DFT results

1. ordered Hf0.5Ti0.5N (P4/mmm), at 6 gigapascals: SCAN mean density of states in a window of roughly ±0.2 eV centred on EF 0.378 states/eV per atom, average electron speed at the Fermi level 7.926 10⁵ m/s
2. B2 GaNi (Pm-3m): RPBE volume 12.8 Å^3/atom [measured: volume 12.02 Å³/atom (diffraction)]
3. cubic perovskite BaNbO3 (Pm-3m), under biaxial strain of -1% in the (001) plane: AM05 calculated E_gap 0.00 eV
4. ferrite (Fe): SevenNet-0 (machine-learned potential) bulk modulus B0 96 GPa [measured: bulk modulus 170 GPa (isothermal)]